| compound | space group | functional | cell volume per atom [A^3/atom] | measured |
|---|---|---|---|---|
| Sr2CuGa3 intermetallic | Fmmm, No. 69 | DFT-r2SCAN | 24.7 | - |
| La2MgNi9 intermetallic | R3m, No. 160 | DFT-r2SCAN | 14.3 | - |
| beryllium indium gallium selenide BeInGaSe4 | I-4, No. 82 | r2SCAN+rVV10 | 23.6 | - |
| indium phosphide (InP) | - | DFT-HSE06 | 25.7 | volume 25.27 Å³/atom (diffraction) |
| magnesium phosphide MgP2 | Pna21, No. 33 | DFT-r2SCAN | 23.1 | - |
| Na2InAlTe4 | I-4 | HSEsol | 35.2 | - |
| BaAg2GeS4 | I-42m, No. 121 | DFT-HSE06 | 23.9 | volume 23.36 Å³/atom (diffraction) |
| potassium magnesium telluride K2MgTe2 | Ibam, No. 72 | r2SCAN+rVV10 | 36.9 | - |
| K6ZnBi5 intermetallic | Pmmn, No. 59 | r2SCAN+rVV10 | 39.8 | - |
| Y3Rh2Cu intermetallic | P4/mmm, No. 123 | DFT-r2SCAN | 20.3 | - |
| platinum gallium antimonide Pt2GaSb | Pmn21, No. 31 | r2SCAN+rVV10 | 17.8 | - |
| Cu2In2TeS3 | C2 | r2SCAN+rVV10 | 22.9 | - |
| gallium sulfide GaS2 | P-1, No. 2 | DFT-HSE06 | 26.6 | - |
| stannite Cu2ZnSiS4 | I-42m | DFT-r2SCAN | 17.9 | Cu2ZnSiS4 (Pmn21): volume 18.26 Å³/atom (296 K, diffraction) |
| Na3HfNbSi3O12 | Cc, No. 9 | DFT-r2SCAN | 13.0 | - |
| calcium rhodium silicide Ca2Rh3Si | R-3m, No. 166 | DFT-r2SCAN | 17.1 | - |